First-principles data

When Cd3Zn2MgSeSTe4 in Cm, no. 8 is calculated with GGA-PBEsol, the volume is 29.1 A^3/atom.
When PdTl2BrCl5 in I4mm is calculated with GGA-PBEsol (remark: doubtful), the average electron effective mass is 0.50 mₑ.
We ran r²SCAN on Ga at the Pd position (site 1 of 4) in palladium telluride Pd20Te7 in R-3, no. 148 (1 out of 20) and found that its lattice parameter along the a axis is 12.05 Å, its unit-cell parameter c is 11.26 Å, its average of the 10 shortest interatomic distances from the doping site is 2.758 Å and its change in cell volume per atom is 1.590 %.
When Mo at the Ta position in KGeTaS5 in P-1, no. 2 (1 out of 6) is calculated with GGA-PBEsol, the substitution energy is 1.97 eV.
When a (10-10) slab of hafnium nickel selenide Hf6NiSe2 in P-62m, no. 189 (slab thickness = 19.0 Å) is calculated with r²SCAN, the ⟨dNN⟩ is 2.697 Å, the separation of the film's two opposite outermost atomic planes is 17.52 Å and the minimum interatomic distance is 2.503 Å.
When a (010)-oriented RbGeF2Cl surface in P21/m, no. 11 (slab thickness = 15.0 Å) is calculated with HSE, the calculated energy gap is 4.68 eV.
We ran HISS on a 2D sheet of indium zirconium iodide In2ZrI6 in R-3, no. 148 (2 ML) and found that its calculated energy gap is 2.22 eV.
We ran HSE on the (110) surface of Nb2WMo8 in C2/m (9.3 Å film) and found that its calculated energy gap is 0.00 eV.
When a (11-20) slab of CoPt3 intermetallic in R-3m, no. 166 (slab thickness = 5.4 Å) is calculated with HSE12s, the net magnetization is 0.95 μB/atom.
When a neutral C-on-Ga antisite in YFe2Ga2C in P4/mmm (24-atom cell) is calculated with MGGAC (remark: doubtful: the cells may be in different spin or electronic states, so their differences needn't come from the stated change), the density of states within about 0.4 eV of the Fermi energy is 0.405 states/eV per atom and the total magnetic moment per cell is 14.76 μB.
When ZrPtNi3Pd intermetallic in R3m, no. 160 is calculated with SevenNet-l3i5 (machine-learned potential), the volume is 14.1 A^3/atom.
We ran r2SCAN+SOC on Si at the Mo position in molybdenum diarsenide in C2/m, no. 12 (1 out of 12) (remark: doubtful: it includes the strain energy of another functional's geometry) and found that its substitution energy is 2.94 eV.
As measured, Sr3NiIrO6 (R-3c) has an ordered moment of 1.5 μB (rhombohedral chain structure (K4CdCl6-type), for Ni, 2 K, neutron powder diffraction). We ran r²SCAN on the strontium nickel iridium oxide Sr3NiIrO6 in R-3c, no. 167 and found that its maximum local spin moment is 1.655 μB.
When a (100) slab of yttrium scandium germanide Y2ScGe2 in P4/mbm, no. 127 (slab thickness = 14.5 Å) is calculated with r2SCAN+SOC, the work function is 3.09 eV.
We ran optB88-vdW on Ga3InZn2Pd8Sc2 in Immm, no. 71 and found that its calculated energy gap is 0.00 eV.
When Sc2Ir3In2 in Cm is calculated with r²SCAN, the density of states within about 0.4 eV of the Fermi energy is 0.546 states/eV per atom.
When a (100) slab of sodium actinium lead sulfide NaAcPb2S4 in I4/mmm, no. 139 (slab thickness = 5.9 Å) is calculated with HSE, the E_vac − E_CBM is 2.09 eV.
We ran revTPSS on the cesium magnesium indium arsenide CsMgInAs2 in C2/m, no. 12 (remark: doubtful: it includes the strain energy of another functional's geometry) and found that its formation energy is -0.53 eV/atom.
We ran HSE on Hf substituting for Ti (site 1 of 2) in Ti4AlSiC2 in P-6m2 (1 in 16) and found that its density of states within about 0.4 eV of the Fermi energy is 0.299 states/eV per atom.
When La2TiZnBiAsO2 in I212121 is calculated with SevenNet-l3i5 (machine-learned potential), the E_mix (ref. La2TiZnAs2O2 and La2TiZnBi2O2, both P-4m2) is -1.935 meV atom⁻¹.
We ran r²SCAN on a neutral Zr vacancy (14-fold site) in Zr4PtCu in P4/mmm (24-atom cell) and found that its density of states within about 0.4 eV of the Fermi energy is 0.824 states/eV per atom.
We ran HSE12s on a (100)-oriented SbTeSe surface in C2/m, no. 12 (slab thickness = 12.5 Å) (remark: doubtful: it includes the strain energy of another functional's geometry) and found that its surface formation energy is 0.29 J/m2.
When the lithium rhodium selenide LiRhSe2 in P-3m1, no. 164 is calculated with rVV10, the median ħω of optical transitions is 1.667 eV.
We ran EAM (force field) on the (110) surface of Zr2Ag3 in I4/mmm (4.7 Å film) and found that its surface formation energy is 1.20 J/m2.